Task: estimate the LDA result for InGaSSe (R3m) (+1.5% uniaxial strain along [11-20]).
Answer: theoretical band gap 0.54 eV

Q: What does revTPSS give for Cs2PbSnBr6 (Fm-3m, #225) (under uniaxial strain of +1.6% in the [001] direction, other dimensions fixed)?
A: The theoretical band gap is 1.14 eV.

Q: What does HSE06@PBE give for KAsCO (R3m)?
A: The theoretical band gap is 3.64 eV.

Task: estimate the HSE06 result for Si6GeSn5 (P3m1, #156) ((0001)-plane biaxial strain: -2%).
Answer: theoretical band gap 0.20 eV

Task: estimate the PBEsol result for WTe2 (Pa-3, #205).
Answer: theoretical band gap 0.00 eV
In experiments on WTe2 (1T', 6-layer polytype), the band gap is 0.06 eV (quantum spin Hall monolayer on bilayer graphene/6H-SiC, scanning tunneling spectroscopy).

Q: What does GFN1-xTB (tight binding) give for MoSSe (P63mc, #186) (remark: doubtful: it relaxed to a cell whose proportions differ from the given one's by over 8%)?
A: The theoretical band gap is 1.07 eV.
As measured, MoSSe (P3m1) has a band gap of 1.96 eV (film, 1 layer, 13 K, scanning tunnelling spectroscopy).

Task: estimate the LDA result for Cs2Te3 (Cmc21).
Answer: theoretical band gap 0.48 eV

Task: estimate the PBEsol result for Zr2TiO6 (I4/mmm, #139).
Answer: theoretical band gap 1.47 eV

Q: What does HSE06 give for InS (P63/mmc, #194) (input structure in space group P63/mmc)?
A: The theoretical band gap is 1.62 eV.
In the lab, InS (Pnnm) shows a band gap of 1.9 eV (single crystal, 300 K, optical measurements).

Task: estimate the HSE06+D3(BJ) result for InGaAs2 (P-4m2) (on the lattice of InGaP2).
Answer: theoretical band gap 1.21 eV
In the lab, Ga0.5In0.5As (alloy, F-43m) shows a band gap of 0.72 eV (polycrystal, 300 K, direct, n = 5e16 to 2.5e18 cm-3, photoconductivity).

Task: estimate the PW91 result for HfWN2 (P3m1).
Answer: theoretical band gap 0.00 eV

Task: estimate the HSE06@PBE result for SiO2 (Fddd, #70) (under uniaxial strain of +3.6% in the [001] direction, other dimensions fixed).
Answer: theoretical band gap 7.27 eV
Measurements on unstrained SiO2 (phase not stated) find a band gap of 9.0 eV (300 K).

Q: What does revPBE+D3(BJ) give for CaIn2Si2O8 (P-3c1, #165)?
A: The theoretical band gap is 2.88 eV.

Q: What does LDA give for TaZr5C4Si2 (P-3m1, #164) (in the TaTi5C4Si2 lattice)?
A: The theoretical band gap is 0.00 eV.

Task: estimate the HSE06 result for B1 CdS.
Answer: theoretical band gap 0.89 eV
As measured, CdS (P63mc) has a band gap of 2.4 eV (295 K).

Q: What does PBEsol give for rutile SnO2 ((001)-plane biaxial strain: +1%) (remark: doubtful)?
A: The theoretical band gap is 0.79 eV.
In experiments on unstrained SnO2 (P42/mnm), the band gap is 3.6 eV (bulk).

Q: What does PBE0@PBE give for Rb2SnO2 (P212121, #19) ((001)-plane biaxial strain: -1%)?
A: The theoretical band gap is 3.82 eV.

Task: estimate the HSE06@PBE result for hexagonal BN (at a pressure of 3 GPa).
Answer: theoretical band gap 4.49 eV
When BN (hexagonal, P63/mmc) at ambient pressure is measured, the band gap is 6.4 eV (approximate).

Q: What does HSE06@PBE give for wurtzite-derived MgGeN2 (+1% strain applied along the [010] axis)?
A: The theoretical band gap is 4.04 eV.
As measured, MgGeN2 (Pna21) has a band gap of 4.28 eV (film, optical transmittance).

Q: What does HSE06@PBE give for Al4TeSeS2 (P3m1, #156)?
A: The theoretical band gap is 0.91 eV.

Task: estimate the LDA result for Co2NiAl6 (P-3m1).
Answer: theoretical band gap 0.00 eV

Q: What does HSEsol give for NdOBr (P4/nmm, #129) (remark: not the ground state)?
A: The theoretical band gap is 4.13 eV.

Task: estimate the PBE result for ZnRh2O4 spinel ((001)-plane biaxial strain: -1%).
Answer: theoretical band gap 0.87 eV
In the lab, unstrained ZnRh2O4 (normal spinel, Fd-3m) shows a band gap of 2.1 eV (approximate value, ligand-field gap).

Task: estimate the HSE06@PBE result for ordered ZnSe0.5Te0.5 (P3m1, #156) ((11-20)-plane biaxial strain: +1.5%).
Answer: theoretical band gap 1.05 eV
As measured, unstrained ZnSe0.5Te0.5 (alloy, F-43m) has a band gap of 2.3 eV.

Task: estimate the rSCAN result for GaB2N3 (Imm2, #44) ((001)-plane biaxial strain: -0.8%).
Answer: theoretical band gap 3.29 eV

Task: estimate the LDA result for PdIrSi2 (P21/m).
Answer: theoretical band gap 0.00 eV

Task: estimate the HSEsol result for ordered Ba0.5Sr0.5O (R-3m, #166) ((0001)-plane biaxial strain: -3%).
Answer: theoretical band gap 3.84 eV

Task: estimate the PBEsol0 result for CuMgHBr2 (P2/m).
Answer: theoretical band gap 3.82 eV

Q: What does r2SCAN give for Na5LiS6 (Amm2, #38)?
A: The theoretical band gap is 1.04 eV.

Q: What does HSE06@PBE give for PbPtBr6 (R-3m, #166)?
A: The theoretical band gap is 1.99 eV.

Q: What does SCAN give for Al3AsSb2 (Imm2, #44)?
A: The theoretical band gap is 1.25 eV.

Q: What does GW (G₀W₀@PBE) give for 4H-ZnSe ((0001)-plane biaxial strain: +3.6%)?
A: The theoretical band gap is 1.90 eV.
Experiment gives unstrained ZnSe (F-43m) a band gap of 2.7 eV (bulk).